NbTaGe [Pnma]
functional: GGA-PBEsol
remark: without LO-TO splitting
ω_max(Γ): 303 cm-1

HgCuAgGeTe4 [I-4], Sb_Ge, substitution level 1/4
functional: r2SCAN+SOC
remark: doubtful: it includes the strain energy of another functional's geometry
substitution energy: 0.63 eV

BaMgGe [P213]
functional: r²SCAN
unit cell dimension a: 7.266 angstrom

AlCo2Ta2 [P4/mbm], (100) facet, 10.2 Å slab
functional: AM05
electronic density of states near the Fermi level (within about 0.2 eV): 0.795 states/eV per atom

MoW3Se8 [P-6m2], S_Se (site 4 of 4), substitution level 1/24
functional: HSE06+D3(BJ)
theoretical widest DOS gap near the Fermi level EF: 1.465 eV
theoretical E_LUMO − E_HOMO: 1.465 eV

Cd2GeAs4 [Pnma], Hf_Cd, substitution level 1/8
functional: PET-OMAD-S (machine-learned potential)
substitution energy: -0.11 eV

SnIn3Pd12 [P4/mmm]
functional: SG4
electronic density of states near the Fermi level (within about 0.4 eV): 0.721 states/eV per atom

MoW2Nb [Immm], (010) facet, 6.7 Å slab
functional: MS0
electronic density of states near the Fermi level (within about 0.2 eV): 0.974 states/eV per atom

Ni3CoFe [Cmcm], (001) facet, 13.9 Å slab
functional: r²SCAN
electronic density of states near the Fermi level (within about 0.2 eV): 0.669 states/eV per atom
DOS spin polarization near EF: -58.76 %
maximum site-projected spin moment: 3.261 μB

TaVFe [Imma]
functional: r²SCAN
atomic volume: 13.6 Å³ per atom

Zr2SeTe3 [Pm]
functional: r2SCAN+D3(BJ)
unit cell dimension a: 6.657 angstrom
unit-cell edge length b: 3.930 angstrom
length of lattice vector c: 6.814 angstrom
crystal density: 6.000 g/cm^3
average distance from each atom to its closest neighbor: 2.793 angstrom
average bond length from Te to its 3 closest atoms: 2.903 angstrom

TlSe-type GaInTe2 [I4/mcm], (100) facet, 4.1 Å slab
functional: HSE
theoretical band gap: 0.99 eV

NiCoB2 [C2/m]
functional: PET-OMat-S (machine-learned potential)
ΔHf: -0.30 eV/atom

BiNiTe [P3m1], (11-20) facet, 4.0 Å slab
functional: SG4
remark: doubtful
electronic density of states near the Fermi level (within about 0.2 eV): 0.896 states/eV per atom

Cd3MgS2Te2 [Cm]
functional: r²SCAN
ΔHf: -0.84 eV/atom

KCsTeCl4I2 [I-4m2]
functional: GGA-PBEsol
theoretical band gap: 1.59 eV

Ti2La2SiO9 [C2/m], Mn_Ti (site 1 of 2), substitution level 1/4
functional: r²SCAN
unit cell dimension a: 16.95 angstrom
unit-cell edge length b: 5.680 angstrom
length of lattice vector c: 7.677 angstrom
mean distance between the dopant and its 6 nearest neighbours: 1.888 angstrom
relative variation of the volume per atom: -1.241 %

RhPd3 [Pm-3m], neutral Pd-on-Rh antisite, 32-atom cell, Pd-rich
functional: PET-OMAD-S (machine-learned potential)
formation energy: -0.04 eV

Zn3Hg2Se3Te2 [R3m], (11-20) facet, 4.2 Å slab
functional: HSE12
theoretical Eg^dir: 2.859 eV

Al3Cu2Ta3 [P3m1], (11-20) facet, 6.5 Å slab
functional: HSE
theoretical band gap: 0.00 eV

Cu4NiRh [P4/mmm]
functional: mBEEF
electronic density of states near the Fermi level (within about 0.2 eV): 0.781 states/eV per atom

eulytite (bismuth orthosilicate)
functional: evGW0@r2SCAN
theoretical widest DOS gap near the Fermi level EF: 5.958 eV
theoretical E_LUMO − E_HOMO: 5.958 eV
experiment: optical gap 4.35 eV (single crystal, transmission cut-off wavelength)

GaNbTiC [P-6m2]
functional: HSE
elastic stiffness c33: 302.0 GPa
elastic stiffness c44: 135.8 GPa
Poisson's ratio (Hill): 0.220

SnRh2Y [I4/mmm], (100) facet, 8.9 Å slab
functional: MACE-MPA-0 (machine-learned potential)
remark: doubtful
surface formation energy: 1.00 J m⁻²